DFT results

Q: What does PBE+D2 give for AlInMnNi in No. 99 (1 + 1 superlattice)?
A: The density of states within about 0.4 eV of the Fermi level is 0.543 states/eV per atom, the spin polarisation near the Fermi level is -9.99 % and the largest spin moment on one atom is 2.784 μB.

Task: estimate the HSE03 result for a sheet of InTe (two layers, turned 180°, Te over In).
Answer: calculated smallest direct gap 1.556 eV

Q: What does optB88-vdW give for SbAsSSeI2 in P21 (2 + 2 superlattice)?
A: The electron effective mass is 0.29 electron masses.

Q: What does rVV10 give for WMoSe4 in P-6m2?
A: The lattice constant a is 3.354 Å, the lattice constant c is 13.15 Å, the density is 7.719 g/cm³, the mean distance to the nearest neighbour is 2.571 Å and the mean distance from Se to its 3 nearest neighbours is 2.571 Å.

Task: estimate the r2SCAN+D3(BJ) result for ordered In0.75Ga0.25Te0.5S0.5 in No. 156.
Answer: electron effective mass 0.21 electron masses

Q: What does r2SCAN+rVV10 give for a 2D form of ZrS2 (two layers, parallel, S over a deeper S)?
A: The calculated band gap is 1.31 eV.

Q: What does PBE+U give for cubic BaZrO3 in No. 221?
A: The calculated band gap is 3.09 eV.
As measured, it has a band gap of 5.0 eV (perovskite, powder, optical spectroscopy).

Task: estimate the r2SCAN+D3(BJ) result for TiMoSSe2Te in No. 6 (1 + 1 superlattice).
Answer: mean distance from Mo to its 6 nearest neighbours 2.537 Å and mean distance from Ti to its 6 nearest neighbours 2.590 Å

Task: estimate the DFT (LDA) result for RbAgY2F8 in P21/m (2 + 2 superlattice).
Answer: calculated band gap 2.69 eV

Q: What does DFT (PBEsol) give for Hf2Ti2CN in No. 119 (1 + 1 superlattice)?
A: The density is 9.264 g/cm³, the mean distance to the nearest neighbour is 2.150 Å, the lattice constant a is 4.340 Å, the lattice constant c is 9.114 Å, the mean distance from Ti to its 3 nearest neighbours is 2.159 Å and the mean distance from Hf to its 3 nearest neighbours is 2.174 Å.

Task: estimate the DFT (r2SCAN) result for In2Al2P2BiSb in Pm (3 + 3 superlattice) (remark: doubtful: it includes the strain energy of another functional's geometry).
Answer: formation energy -0.18 eV per atom

Task: estimate the DFT (PBEsol) result for a 2D form of TaSTe (two layers, parallel, S over S) (remark: doubtful).
Answer: work function 4.28 eV

Q: What does MACE-MPA-0+D3(BJ) (machine-learned potential) give for CsO in No. 71?
A: The volume is 27.3 Å³ per atom.
When it is measured, the volume is 26.11 Å³/atom (diffraction).

Q: What does DFT (PBEsol) give for CoZnOTe in No. 156?
A: The density of states within about 0.4 eV of the Fermi level is 0.741 states/eV per atom, the spin polarisation near the Fermi level is -76.55 % and the largest spin moment on one atom is 2.160 μB.

Q: What does PBE+D3(BJ) give for a 2D form of GaS (two layers, parallel, S over Ga)?
A: The calculated band gap is 2.10 eV.

Q: What does r2SCAN+D3(BJ) give for In3GaTe2SeS in P3m1 (2 + 2 superlattice)?
A: The volume is 30.6 Å³ per atom.